TiSSe (space group P3m1, trigonal), keeping the HfSSe lattice
functional: HSE06
computed lowest direct band-gap energy E_dir: 1.053 eV

ordered Ba0.5Sr0.5Zr0.5Ti0.5O3 (space group Pmmm, orthorhombic), -1.6% [010] uniaxial strain
functional: CHGNet 0.3.0 (machine-learned potential)
strain energy: 2.220 meV/atom
uniaxial stress (tension positive): -3.253 GPa

wurtzite CdS (space group P63mc)
functional: MACE-MPA-0+D3(BJ) (machine-learned potential)
G_VRH: 11.34 GPa
modulus of elasticity (Hill average): 31.86 GPa
elastic stiffness coefficient c11: 71.05 GPa
elastic stiffness coefficient c12: 53.87 GPa
elastic stiffness coefficient c13: 40.72 GPa
elastic stiffness coefficient c33: 88.54 GPa
expt.: shear modulus 15 GPa, Young's modulus 42 GPa, C11 85.65 GPa (hexagonal, single crystal, 298 K), C12 52.08 GPa (hexagonal, single crystal, 298 K), C13 46.15 GPa (wurtzite), C33 91.83 GPa (B4 (α-ZnS type), 300 K)

ordered Ga0.2Al0.8P (space group Imm2, orthorhombic)
functional: PBEsol+D3
remark: doubtful
electron effective mass m*: 0.32 m_e

AlScYN3 (space group P3m1, trigonal)
functional: r2SCAN+D3(BJ)
elastic stiffness coefficient c13: 96.93 GPa
elastic stiffness coefficient c33: 457.2 GPa
elastic stiffness coefficient c44: 132.3 GPa
ν (Hill average): 0.248
longitudinal sound velocity vl (polycrystalline): 8.724 km/s
aggregate shear-wave velocity VS: 5.049 km/s

Ti2HfBa3O9 (space group Amm2, orthorhombic), +1.2% [001] uniaxial strain
functional: r2SCAN
electron effective mass m*: 0.94 m_e

B2 CoAl (space group Pm-3m)
functional: rSCAN
total magnetic moment per atom: 0.07 Bohr magnetons per atom

ordered In0.5Ga0.5P (space group P3m1, trigonal), biaxially strained by +2.4% in the (0001) plane
functional: HSE06@PBE
computed lowest direct band-gap energy E_dir: 1.125 eV
expt.: unstrained In0.5Ga0.5P (alloy, F-43m): band gap 1.9 eV (295 K)

PtRu (space group P-6m2, hexagonal), biaxially strained by -1.5% in the (11-20) plane
functional: r2SCAN+SOC
computed electronic band gap: 0.00 eV

L10 PdPt, biaxially strained by +0.75% in the (001) plane
functional: PBE
strain along the (001) plane normal: -1.038 %

PbCaTi2O6 (space group Cmcm)
functional: revPBE
remark: doubtful
electron effective mass m*: 0.72 m_e

hcp Mg (space group P63/mmc)
functional: LDA
remark: doubtful
mean Fermi speed: 9.513 10⁵ m/s

Hf2LaNaO6 (space group Amm2, orthorhombic), at p = 6 GPa
functional: HSE06@PBE
computed lowest direct band-gap energy E_dir: 5.812 eV

In3GaAl2N6 (space group P3m1)
functional: PET-OMAD-S (machine-learned potential)
G_VRH: 67.46 GPa
modulus of elasticity (Hill average): 176.8 GPa
elastic stiffness coefficient c11: 256.8 GPa
elastic stiffness coefficient c12: 103.8 GPa
elastic stiffness coefficient c13: 89.03 GPa
elastic stiffness coefficient c33: 328.9 GPa

ordered Ba0.5Sr0.5HfO3 (space group P4/mmm, tetragonal), +1% [010] uniaxial strain
functional: SevenNet-0 (machine-learned potential)
strain energy: 1.057 meV/atom
uniaxial stress (tension positive): 2.336 GPa

SnTiBa2O6 (space group P4/mmm, tetragonal), biaxially strained by +1% in the (001) plane
functional: CHGNet 0.3.0+D3(BJ) (machine-learned potential)
strain energy: 2.339 meV/atom
average in-plane stress (tensile positive): 2.696 GPa

Al2Zr5C3 (space group R-3m, rhombohedral)
functional: PET-OMAD-S (machine-learned potential)
G_VRH: 84.00 GPa
modulus of elasticity (Hill average): 205.5 GPa
elastic stiffness coefficient c11: 251.8 GPa
elastic stiffness coefficient c12: 74.86 GPa
elastic stiffness coefficient c13: 67.13 GPa
elastic stiffness coefficient c33: 199.8 GPa

ScAgS2 (space group R3m, rhombohedral)
functional: PBE0
computed lowest direct band-gap energy E_dir: 3.736 eV

FeTeS (space group Pmn21, orthorhombic)
functional: PBE
remark: without LO-TO splitting
ω_max(Γ): 336 cm⁻¹

NbBiPb2O6 (space group P4/mmm, tetragonal)
functional: MACE-MPA-0 (machine-learned potential)
V/N: 15.7 Å3/atom

TiTaSi4 (space group F222), +3% uniaxial strain along [100]
functional: LAK
N(E) within ~0.2 eV of EF: 0.232 states/eV per atom

Sn2ZrBa3O9 (space group P-3m1, trigonal)
functional: rigid-ion Morse (force field)
B0: 161 GPa

FeSeS (space group Pmn21, orthorhombic), biaxially strained by +1.2% in the (100) plane
functional: PBEsol
cell length a: 3.431 angstrom
lattice constant b: 4.619 angstrom
lattice parameter c: 5.595 angstrom
D_calc: 6.249 g cm⁻³
average nearest-neighbor distance: 2.273 angstrom
shortest S–neighbor distance in the first coordination shell: 2.244 angstrom

ilmenite-type SnMnO3, +0.75% [1-100] uniaxial strain
functional: LDA
maximum local spin moment: 4.723 μ_B